Task: estimate the PBE+D3(BJ) result for AuAlO2 (P4/mmm).
Answer: density 8.439 g/cm³, mean distance to the nearest neighbour 2.015 Å, lattice constant a 3.611 Å, lattice constant c 3.862 Å and mean distance from the Al site to its 4 nearest neighbours 1.806 Å

Task: estimate the PBEsol result for CdZrBi2 (R-3m).
Answer: density 9.478 g/cm³, mean distance to the nearest neighbour 3.196 Å, lattice constant a 3.315 Å, lattice constant c 34.33 Å and mean distance from the Zr site to its 6 nearest neighbours 3.157 Å

Q: What does PBEsol give for Ta4WC5 (R-3m, no. 166)?
A: The density is 14.85 g/cm³, the mean distance to the nearest neighbour is 2.205 Å, the lattice constant a is 3.127 Å, the lattice constant c is 38.32 Å and the mean distance from the Ta site to its 6 nearest neighbours is 2.218 Å.

Q: What does PBEsol give for CaMg2Bi2 (P-3m1)?
A: The density is 5.711 g/cm³, the mean distance to the nearest neighbour is 2.986 Å, the lattice constant a is 4.732 Å, the lattice constant c is 7.598 Å and the mean distance from the Ca site to its 6 nearest neighbours is 3.274 Å.
As measured, CaMg2Bi2 (P-3m1) has a density of 5.8 g/cm³ (Al2CaSi2 type, direct density measurement) and a = 4.73, c = 7.68 Å (Al2CaSi2 type, X-ray diffraction).

Q: What does PBEsol give for Si4GeC3 (P-43m, no. 215) (ε_biax = +1% in the (001) plane)?
A: The density is 3.574 g/cm³, the mean distance to the nearest neighbour is 2.001 Å, the shortest distance from Si to its first shell of neighbours is 1.969 Å, the longest distance from Si to its first shell of neighbours is 2.219 Å and the strain normal to the (001) plane is -0.814 %.

Task: estimate the PBEsol result for γ-trisilicon tetranitride (ε_biax = -0.5% in the (001) plane).
Answer: density 4.045 g/cm³, mean distance to the nearest neighbour 1.800 Å, shortest distance from Si to its first shell of neighbours 1.771 Å, longest distance from Si to its first shell of neighbours 1.883 Å and strain normal to the (001) plane 0.357 %
Experiment gives unstrained Si3N4 (γ, spinel, Fd-3m) a density of 4.03 g/cm³.

Task: estimate the rev-vdW-DF2 result for Mo2TiS6 (C2/m).
Answer: density 4.411 g/cm³, mean distance to the nearest neighbour 2.399 Å, lattice constant a 12.98 Å, lattice constant b 3.236 Å, lattice constant c 8.267 Å and β of the conventional cell 110.5 °

Q: What does PBEsol give for L10 CoPd?
A: The density is 10.77 g/cm³, the mean distance to the nearest neighbour is 2.619 Å, the lattice constant a is 2.629 Å, the lattice constant c is 3.690 Å and the mean distance from the Co site to its 12 nearest neighbours is 2.622 Å.

Q: What does PBE+D3(BJ) give for LaScTe3 (P3m1, no. 156)?
A: The density is 4.971 g/cm³, the mean distance to the nearest neighbour is 2.890 Å, the lattice constant a is 4.565 Å, the lattice constant c is 10.49 Å and the mean distance from the Sc site to its 4 nearest neighbours is 2.800 Å.

Task: estimate the PBE result for HfVSe4 (P4/mmm, no. 123).
Answer: density 6.886 g/cm³, mean distance to the nearest neighbour 2.756 Å, lattice constant a 4.537 Å, lattice constant c 6.387 Å and mean distance from the V site to its 4 nearest neighbours 2.746 Å

Task: estimate the LDA result for In2AlP2As (P-3m1, no. 164).
Answer: density 5.674 g/cm³, mean distance to the nearest neighbour 2.641 Å, lattice constant a 3.760 Å, lattice constant c 9.403 Å and mean distance from the Al site to its 6 nearest neighbours 2.548 Å

Task: estimate the PBEsol result for HfSn3O8 (P-4m2, no. 115).
Answer: density 8.100 g/cm³, mean distance to the nearest neighbour 2.037 Å, lattice constant a 3.562 Å, lattice constant c 10.71 Å and mean distance from the Sn site to its 4 nearest neighbours 2.041 Å

Q: What does PBE give for cubic perovskite strontium cobaltate (ε_biax = -2.4% in the (001) plane)?
A: The density is 5.836 g/cm³, the mean distance to the nearest neighbour is 2.047 Å, the shortest distance from Sr to its first shell of neighbours is 2.644 Å, the longest distance from Sr to its first shell of neighbours is 2.723 Å and the strain normal to the (001) plane is 3.301 %.
Measurements on unstrained SrCoO3 (perovskite, Pm-3m) find a density of 5.605 g/cm³ (from unit-cell volume).

Task: estimate the PBE result for BaMnPbSb (Imm2).
Answer: density 6.800 g/cm³, mean distance to the nearest neighbour 3.076 Å, lattice constant a 4.407 Å, lattice constant b 4.568 Å, lattice constant c 25.29 Å and mean distance from the Sb site to its first shell of neighbours 3.252 Å

Q: What does PBE give for Cs3KAg2As2 (Pm, no. 6)?
A: The density is 4.524 g/cm³, the mean distance to the nearest neighbour is 3.128 Å, the lattice constant a is 6.792 Å, the lattice constant b is 6.475 Å, the lattice constant c is 6.991 Å and the β of the conventional cell is 106.4 °.

Q: What does PBEsol give for InRuF4 (P-43m, no. 215)?
A: The density is 4.133 g/cm³, the mean distance to the nearest neighbour is 2.079 Å, the lattice constant a is 4.895 Å and the mean distance from the Ru site to its 4 nearest neighbours is 2.059 Å.

Task: estimate the PBE result for S (P3121).
Answer: density 1.546 g/cm³, mean distance to the nearest neighbour 2.078 Å, lattice constant a 5.196 Å, lattice constant c 4.418 Å and mean distance from the S site to its 2 nearest neighbours 2.078 Å
When S (phase not stated) is measured, the density is 2 g/cm³ (293 K, lower of two allotrope values).

Task: estimate the PBE+D3(BJ) result for MoSSe (P-6m2, no. 187).
Answer: density 6.212 g/cm³, mean distance to the nearest neighbour 2.464 Å, lattice constant a 3.210 Å and mean distance from the Mo site to its 6 nearest neighbours 2.464 Å

Q: What does PBE+D3(BJ) give for ZnSnS3 (R-3)?
A: The density is 4.450 g/cm³, the mean distance to the nearest neighbour is 2.333 Å, the lattice constant a is 6.372 Å, the lattice constant c is 17.84 Å and the mean distance from the Zn site to its 3 nearest neighbours is 2.275 Å.

Task: estimate the PBEsol result for C15 ScAl2 (Fd-3m, no. 227).
Answer: density 3.078 g/cm³, mean distance to the nearest neighbour 2.815 Å, lattice constant a 7.530 Å and mean distance from the Sc site to its 16 nearest neighbours 3.156 Å
When it is measured, the density is 3.017 g/cm³ (X-ray density) and a = 7.58 Å (powder XRD).

Q: What does PBEsol give for LiMnF3 (Pm-3m, no. 221)?
A: The density is 2.888 g/cm³, the mean distance to the nearest neighbour is 2.214 Å, the lattice constant a is 4.089 Å and the mean distance from the Li site to its 12 nearest neighbours is 2.891 Å.

Q: What does PBEsol give for MgSc2ZrO6 (P4/mmm, no. 123)?
A: The density is 4.150 g/cm³, the mean distance to the nearest neighbour is 2.109 Å, the lattice constant a is 3.837 Å, the lattice constant c is 8.191 Å and the mean distance from the Mg site to its 4 nearest neighbours is 2.713 Å.

Task: estimate the PBE result for Ti2SeS (P-6m2).
Answer: density 5.361 g/cm³, mean distance to the nearest neighbour 2.516 Å, lattice constant a 3.331 Å, lattice constant c 6.663 Å and mean distance from the Ti site to its 7 nearest neighbours 2.632 Å

Q: What does PBE give for potassium zinc trifluoride fluoroperovskite?
A: The density is 3.827 g/cm³, the mean distance to the nearest neighbour is 2.232 Å, the lattice constant a is 4.122 Å and the mean distance from the Zn site to its 6 nearest neighbours is 2.061 Å.
In experiments on it, the density is 4.024 g/cm³ (cubic perovskite, 295 K, X-ray density) and a = 4.06 Å (perovskite, cubic or pseudocubic cell).

Q: What does PBE give for Al3Pt2 (P-3m1, no. 164)?
A: The density is 9.611 g/cm³, the mean distance to the nearest neighbour is 2.528 Å, the lattice constant a is 4.241 Å, the lattice constant c is 5.226 Å and the mean distance from the Pt site to its 11 nearest neighbours is 2.722 Å.
When Al3Pt2 (P-3m1) is measured, a = 4.207, c = 5.173 Å (Ni2Al3 type, powder XRD with LaB6 standard). When Al3Pt2 (phase not stated) is measured, the density is 9.862 g/cm³ (phase stable below 1794 K, X-ray).

Task: estimate the PBEsol result for TaV2NbSi4 (Pmmm, no. 47).
Answer: density 7.193 g/cm³, mean distance to the nearest neighbour 2.535 Å, lattice constant a 3.381 Å, lattice constant b 4.408 Å, lattice constant c 7.560 Å and mean distance from the V site to its 12 nearest neighbours 2.739 Å

Q: What does r2SCAN give for ZrPtSi2 (Pmma, no. 51)?
A: The density is 8.568 g/cm³, the mean distance to the nearest neighbour is 2.551 Å, the lattice constant a is 7.317 Å, the lattice constant b is 3.660 Å, the lattice constant c is 4.958 Å and the mean distance from the Zr site to its 10 nearest neighbours is 2.890 Å.

Task: estimate the PBE result for Hf4Co7Ge6 (Im-3m, no. 229) (ε_biax = +1.5% in the (110) plane).
Answer: density 10.55 g/cm³, mean distance to the nearest neighbour 2.506 Å, shortest distance from Ge to its first shell of neighbours 2.405 Å and longest distance from Ge to its first shell of neighbours 2.539 Å

Q: What does PBEsol give for TiBiMn2O6 (R3, no. 146)?
A: The density is 6.693 g/cm³, the mean distance to the nearest neighbour is 1.983 Å, the lattice constant a is 5.239 Å, the lattice constant c is 14.49 Å and the mean distance from the Mn site to its 6 nearest neighbours is 2.080 Å.

Q: What does PBEsol give for PtNi3Ge2Si2 (Pm, no. 6)?
A: The density is 8.966 g/cm³, the mean distance to the nearest neighbour is 2.326 Å, the lattice constant a is 5.315 Å, the lattice constant b is 3.459 Å, the lattice constant c is 5.769 Å and the β of the conventional cell is 90.41 °.

Q: What does PBEsol give for Se3MoO12 (P4mm, no. 99)?
A: The density is 3.835 g/cm³, the mean distance to the nearest neighbour is 1.707 Å, the lattice constant a is 5.034 Å, the lattice constant c is 8.969 Å and the mean distance from the Se site to its 5 nearest neighbours is 1.780 Å.

Task: estimate the r2SCAN result for ThInTe (P4/nmm, no. 129).
Answer: density 8.812 g/cm³, mean distance to the nearest neighbour 3.166 Å, lattice constant a 4.365 Å, lattice constant c 9.384 Å and mean distance from the In site to its 8 nearest neighbours 3.240 Å